{"formula": "orthorhombic TiCu", "sg": "Pmma", "xc": "r2SCAN meta-GGA", "volume [Å^3/atom]": 14, "measured": "TiCu (P4/mmm): volume 14.08 Å³/atom (diffraction)"}
{"formula": "BaMg5P4", "sg": "P-3m1", "case": "+1.5% uniaxial strain along [1-100]", "xc": "r2SCAN meta-GGA", "a-axis lattice constant [Å]": 4.296, "lattice parameter c [Å]": 14.12, "ρ_calc [g/cm^3]": 2.847, "mean nearest-neighbor separation [Å]": 2.673, "shortest bond length from P to its first coordination sphere [Å]": 2.576, "d_max from P to its first coordination shell [Å]": 2.980}
{"formula": "orthorhombic CsRb2NaF4", "sg": "Imm2", "xc": "r2SCAN meta-GGA", "remark": "doubtful", "directionally averaged hole effective mass (harmonic mean) [m_e]": 4.320}
{"formula": "rhombohedral silver hexafluorotantalate (AgTaF6)", "sg": "R-3m", "xc": "r2SCAN meta-GGA", "minimum optical phonon frequency ω_min at the Γ point (imaginary modes negative) [cm-1]": -54.81, "ε∞ (isotropic average)": 2.522, "zero-frequency electronic refractive index (directional average)": 1.588, "refractive index difference ne − no": 0.015}
{"formula": "orthorhombic AgScSnS4", "sg": "Imma", "xc": "PET-OMAD-S (machine-learned potential)", "remark": "without LO-TO splitting", "highest Γ-point phonon frequency [cm-1]": 356}
{"formula": "monoclinic CsLiMgO2", "sg": "C2/m", "xc": "DFT (PBEsol)", "formation energy [eV atom⁻¹]": -1.9}
{"formula": "monoclinic Zn3PdAg", "sg": "C2/c", "xc": "r2SCAN+rVV10", "calculated band-gap energy [eV]": 0.0}
{"formula": "antiperovskite Mn3ZnN", "sg": "Pm-3m", "xc": "r2SCAN meta-GGA", "remark": "doubtful: two programs disagree under PBEsol", "volume [Å^3/atom]": 12, "measured": "volume 11.88 Å³/atom (diffraction)"}